aluminium nitride (F-43m) ([001] axis strained uniaxially by +1%) was studied in DFT-PBE, where its D_calc equals 3.184 g/cm³, its average nearest-neighbour interatomic distance equals 1.908 Å, its shortest Al nearest-neighbour distance equals 1.908 Å, its maximum distance from Al to its first-shell neighbors equals 1.908 Å and its ⟨ε⊥⟩ equals -0.340 %. As measured, unstrained AlN (point group 6mm, P63mc) has a density of 3.26 g/cm³.
Sn2ZrTiO4S2 (I4mm) was studied in DFT (LDA), where its D_calc equals 5.127 g/cm³, its average nearest-neighbour interatomic distance equals 2.129 Å, its unit-cell edge length a equals 5.416 Å, its unit-cell parameter c equals 11.14 Å and its average Sn-site bond length (4 nearest neighbors) equals 2.438 Å.
Within PBE+D3(BJ), SnZrS4 (P-3m1) is found to have a D_calc of 4.231 g/cm³, an average nearest-neighbour interatomic distance of 2.569 Å, a unit-cell edge length a of 3.650 Å, a unit-cell parameter c of 11.50 Å and an average Zr-site bond length (6 nearest neighbors) of 2.561 Å.
cubic strontium tin oxide (Pm-3m) was studied in DFT-PBEsol, where its D_calc equals 6.311 g/cm³, its average nearest-neighbour interatomic distance equals 2.198 Å, its unit-cell edge length a equals 4.060 Å and its average Sn-site bond length (6 nearest neighbors) equals 2.030 Å. In the lab, SrSnO3 (perovskite, Pnma) shows a density of 6.434 g/cm³ (from unit-cell volume).
Within DFT-PBE, NiAs-type IrSn (P6_3/mmc) is found to have a D_calc of 12.95 g/cm³, an average nearest-neighbour interatomic distance of 2.725 Å, a unit-cell edge length a of 4.033 Å, a unit-cell parameter c of 5.660 Å and an average Ir-site bond length (8 nearest neighbors) of 2.751 Å. Experimentally, IrSn (P63/mmc) has a = 3.99, c = 5.57 Å (NiAs type (B8)).
TaAl (P-6m2) was studied in DFT-PBEsol, where its D_calc equals 10.23 g/cm³, its average nearest-neighbour interatomic distance equals 2.848 Å, its unit-cell edge length a equals 2.910 Å, its unit-cell parameter c equals 4.600 Å and its average Ta-site bond length (12 nearest neighbors) equals 2.879 Å.
CsCl-type MgGd was studied in DFT-PBEsol, where its D_calc equals 5.582 g/cm³, its average nearest-neighbour interatomic distance equals 3.274 Å, its unit-cell edge length a equals 3.780 Å and its average Gd-site bond length (8 nearest neighbors) equals 3.274 Å. In the lab, it shows a density of 5.442 g/cm³ (CsCl type, powder, 302 K, X-ray diffraction) and a = 3.812 Å (CsCl type, powder, 302 K, X-ray diffraction).
Ta2NbCo9 (R3m) was studied in DFT-PBEsol, where its D_calc equals 11.84 g/cm³, its average nearest-neighbour interatomic distance equals 2.456 Å, its unit-cell edge length a equals 5.089 Å, its unit-cell parameter c equals 18.49 Å and its average Nb-site bond length (12 nearest neighbors) equals 2.552 Å.
Within DFT-PBE, ordered AlP0.25As0.75 (R3m) is found to have a D_calc of 3.304 g/cm³, an average nearest-neighbour interatomic distance of 2.442 Å, a unit-cell edge length a of 4.013 Å and an average Al-site bond length (4 nearest neighbors) of 2.458 Å.
TiTa (Cmmm) was studied in DFT-PBEsol, where its D_calc equals 11.17 g/cm³, its average nearest-neighbour interatomic distance equals 2.806 Å, its unit-cell edge length a equals 3.233 Å, its unit cell dimension b equals 4.588 Å, its unit-cell parameter c equals 4.587 Å and its shortest distance between titanium and a neighbouring atom equals 2.806 Å.
Within DFT-PBEsol, In2O3 (Fdd2) is found to have a D_calc of 7.524 g/cm³, an average nearest-neighbour interatomic distance of 2.120 Å, a unit-cell edge length a of 10.35 Å, a unit cell dimension b of 14.95 Å, a unit-cell parameter c of 3.170 Å and an average In-site bond length (4 nearest neighbors) of 2.168 Å. When In2O3 (cubic, Ia-3) is measured, the density is 7.12 g/cm³.
Within DFT-PBE, LiZnAlF6 (P-31c) is found to have a D_calc of 3.741 g/cm³, an average nearest-neighbour interatomic distance of 1.881 Å, a unit-cell edge length a of 4.950 Å, a unit-cell parameter c of 8.924 Å and an average Zn-site bond length (6 nearest neighbors) of 2.093 Å.
Within DFT-PBE, MnCrO3 (R3) is found to have a D_calc of 5.224 g/cm³, an average nearest-neighbour interatomic distance of 1.952 Å, a unit-cell edge length a of 5.019 Å, a unit-cell parameter c of 13.54 Å and an average Mn-site bond length (6 nearest neighbors) of 2.021 Å.
Within DFT-PBE, CuGaSn2O6 (R3) is found to have a D_calc of 6.531 g/cm³, an average nearest-neighbour interatomic distance of 2.030 Å, a unit-cell edge length a of 5.391 Å, a unit-cell parameter c of 14.14 Å and an average Ga-site bond length (6 nearest neighbors) of 2.072 Å.
Within DFT-PBEsol, HfW3Si8 (Cmmm) is found to have a D_calc of 9.492 g/cm³, an average nearest-neighbour interatomic distance of 2.624 Å, a unit-cell edge length a of 4.590 Å, a unit cell dimension b of 7.963 Å, a unit-cell parameter c of 9.139 Å and an average Hf-site bond length (10 nearest neighbors) of 2.660 Å.
Within DFT-PBEsol, anhydrous zinc sulfate (F-43m) is found to have a D_calc of 2.270 g/cm³, an average nearest-neighbour interatomic distance of 1.541 Å, a unit-cell edge length a of 7.788 Å and an average S-site bond length (4 nearest neighbors) of 1.468 Å. As measured, ZnSO4 (zinkosite, Pnma) has a density of 3.883 g/cm³ (298 K).
SrMn2Sb2 (P-3m1) was studied in DFT-PBEsol (remark: not the ground state), where its D_calc equals 5.961 g/cm³, its average nearest-neighbour interatomic distance equals 2.729 Å, its unit-cell parameter c equals 7.902 Å and its average Sb-site bond length (4 nearest neighbors) equals 2.619 Å. As measured, SrMn2Sb2 (P-3m1) has a = 4.589, c = 7.753 Å (trigonal CaAl2Si2-type, 300 K, hexagonal setting, powder XRD).
PbPdCo2O4 (P2/m) was studied in DFT-PBEsol, where its D_calc equals 9.116 g/cm³, its average nearest-neighbour interatomic distance equals 1.970 Å, its unit-cell edge length a equals 4.873 Å, its unit cell dimension b equals 2.915 Å, its unit-cell parameter c equals 6.551 Å and its lattice parameter β (conventional cell) equals 104.1 degrees.
InLiMn2O4 (Pmm2) was studied in DFT-PBEsol, where its D_calc equals 5.666 g/cm³, its average nearest-neighbour interatomic distance equals 2.133 Å, its unit-cell edge length a equals 3.181 Å, its unit cell dimension b equals 4.260 Å, its unit-cell parameter c equals 6.393 Å and its average In-site bond length (6 nearest neighbors) equals 2.216 Å.
ZrTa (Cmmm) was studied in DFT-PBEsol, where its D_calc equals 11.62 g/cm³, its average nearest-neighbour interatomic distance equals 2.911 Å, its unit-cell edge length a equals 3.340 Å, its unit cell dimension b equals 4.770 Å, its unit-cell parameter c equals 4.880 Å and its average Zr-site bond length (8 nearest neighbors) equals 2.934 Å.
Fe7Co (Im-3m) ([110] axis strained uniaxially by -3%) was studied in DFT-PBE, where its D_calc equals 8.238 g/cm³, its average nearest-neighbour interatomic distance equals 2.425 Å, its shortest Fe nearest-neighbour distance equals 2.425 Å, its maximum distance from Fe to its first-shell neighbors equals 2.478 Å and its ⟨ε⊥⟩ equals 0.953 %.
Within DFT-PBE, BiAlO3 (R3m) is found to have a D_calc of 8.172 g/cm³, an average nearest-neighbour interatomic distance of 1.958 Å, a unit-cell edge length a of 5.421 Å, a unit-cell parameter c of 6.803 Å and an average Al-site bond length (6 nearest neighbors) of 1.940 Å. Measurements on BiAlO3 (perovskite, R3c) find a density of 8.201 g/cm³ (from unit-cell volume).
Within DFT-PBEsol, CrTaC2 (R-3m) (spins alternating (0001) planes) is found to have a D_calc of 10.96 g/cm³ and an average nearest-neighbour interatomic distance of 2.113 Å.
Within DFT-PBEsol, MgZn2O3 (P3m1) (ordering with P3m1 symmetry, 17% of pairs unlike) is found to have a D_calc of 4.745 g/cm³, an average nearest-neighbour interatomic distance of 1.972 Å, a unit-cell edge length a of 3.253 Å and a unit-cell parameter c of 15.51 Å.